Calculated properties

Crystal & Space group & Method & Result & experiment \\
\hline
tetragonal Cs$_3$VO$_4$ & No. 121 & PBE & theoretical energy band gap 3.35 eV & - \\
monoclinic LiMnO2 & C2/m & r2SCAN+U & V/N 9.2 Å³ per atom & LiMnO2 (Pmmn): volume 9.23 Å³/atom (diffraction) \\